Computed values

NaCl-type DySe / r2SCAN / shear elastic modulus 37 GPa / Young's modulus E 97 GPa
Br3CdRb [C2/c, #15] / r2SCAN+rVV10 / formation energy -1.4 eV per atom [expt.: Br3CdRb (Pnma): formation enthalpy = -727 kJ/mol, or -1.507 eV per atom (by solution calorimetry)]
GeMoSc(11-21) surface [P-62m, #189] / r2SCAN (remark: on the second side of (11−21), with the saddle 0.42 eV below the gas) / r2SCAN E_act for surface dissociation of H2 (gas-phase initial state) 0 eV
Co2FeGa [Fm-3m], (110) surface / r2SCAN (remark: on (110), next to Co and Fe) / r2SCAN dissociative adsorption energy of NH3 (adjacent fragments) -0.70 eV
La2PtGe [P21/m] / r2SCAN+rVV10 / B_0 75 GPa
NbSn2 [Fddd] / r2SCAN / mass per unit volume 8.12 g/cc / energy above the lowest-energy combination of other phases -2 meV per atom / atomization energy per atom 4.43 eV per atom / Fermi-level density of states 0.54 per eV per atom [expt.: density = 8.08 g/cm³]
F6K2U [P-62m, #189] / r2SCAN+rVV10 / volume 15 A^3/atom [expt.: volume = 15.49 Å³/atom (diffraction)]
La5Si3(10-12) surface [P63/mcm, #193] / r2SCAN / specific surface energy 0.8 J m⁻²
CaPtSi2 [Cmcm, #63] / r2SCAN / volume 19 A^3/atom
Dy2O3 [P-3m1, #164], Dy interstitial / the study of a defect in DD-RSH-CAM (with r2SCAN's lattice and size correction) (remark: 4f levels left out) / DD-RSH-CAM donor ionization energy 0.94 eV / defect acceptor level above the VBM (DD-RSH-CAM) 6.46 eV / DD-RSH-CAM energy separation between the deepest defect level and the nearer of the VBM and CBM 1.79 eV
cubic BaO3Zr(110) surface / band alignment in G0W0 (on r2SCAN's bands) / IP (G0W0) 7.34 eV / G0W0 electron affinity 2.17 eV
phenakite-type Li2MoO4 / r2SCAN / mass per unit volume 3.07 g/cc / energy above the lowest-energy combination of other phases -61 meV per atom / atomization energy per atom 5.20 eV per atom [expt.: density = 3.03 g/cm³ (single crystal)]